Formula; Space group; Case; Method; Result; measured
Hf2Pd2AlBi; I-42d; -; GW (G₀W₀@r2SCAN); "calculated minimum direct energy gap 0.51 eV; calculated Eg (with SOC) 0.50 eV; calculated minimum vertical band gap in the presence of SOC 0.50 eV"; -
CaRhF6; R-3; -; GW (G₀W₀@r2SCAN); "calculated minimum direct energy gap 2.46 eV; absolute energy difference between the majority- and minority-spin CBMs 2.55 eV; VBM quasiparticle weight Z 0.59; CBM quasiparticle weight Z 0.57"; -
SrAlIrO6; P312; -; HSE; calculated minimum direct energy gap 0.99 eV; -
FeGa3; P42/mnm; -; GW (G₀W₀@r2SCAN); "calculated minimum direct energy gap 0.84 eV; VBM quasiparticle weight Z 0.71; CBM quasiparticle weight Z 0.72; calculated Eg (with SOC) 0.65 eV; calculated minimum vertical band gap in the presence of SOC 0.84 eV"; -
AgSc(SeO4)2; C2/m; -; GW (G₀W₀@r2SCAN); "calculated minimum direct energy gap 5.62 eV; calculated Eg (with SOC) 5.30 eV; calculated minimum vertical band gap in the presence of SOC 5.56 eV"; -
AlVTe2O8; P21/c; on the r2SCAN+rVV10 structure; G₀W₀@r2SCAN, plus r2SCAN's shift by spin-orbit coupling; calculated minimum direct energy gap 4.48 eV; band gap 2.9 eV (UV-vis diffuse reflectance)
3R-CuRhO2; -; -; GW (G₀W₀@r2SCAN); "calculated minimum direct energy gap 2.30 eV; VBM quasiparticle weight Z 0.69; CBM quasiparticle weight Z 0.73; calculated Eg (with SOC) 1.82 eV; calculated minimum vertical band gap in the presence of SOC 2.30 eV"; band gap 1.9 eV (3-layer polytype, powder, absorption edge in diffuse reflectance)
Ag2CuPS4; I-4; -; GW (G₀W₀@r2SCAN); "calculated minimum direct energy gap 2.47 eV; calculated Eg (with SOC) 2.36 eV; calculated minimum vertical band gap in the presence of SOC 2.44 eV"; -
Cu2CdSiTeSe3; Cm; -; GW (G₀W₀@r2SCAN); "calculated minimum direct energy gap 1.40 eV; calculated Eg (with SOC) 1.33 eV; calculated minimum vertical band gap in the presence of SOC 1.33 eV"; -
RbCuZrSe3; Cmcm; r2SCAN+rVV10 optimized structure; G₀W₀@r2SCAN, plus r2SCAN's shift by spin-orbit coupling; calculated minimum direct energy gap 1.13 eV; band gap 0.95 eV (diffuse reflectance)
YCu3S3; R-3; -; GW (G₀W₀@r2SCAN); "calculated minimum direct energy gap 2.51 eV; calculated Eg (with SOC) 2.31 eV; calculated minimum vertical band gap in the presence of SOC 2.50 eV"; YCu3S3 (trigonal, P-3): band gap 1.78 eV (conductivity)
Cu2InBS4; I-4; -; GW (G₀W₀@r2SCAN); "calculated minimum direct energy gap 2.43 eV; calculated Eg (with SOC) 2.40 eV; calculated minimum vertical band gap in the presence of SOC 2.40 eV"; -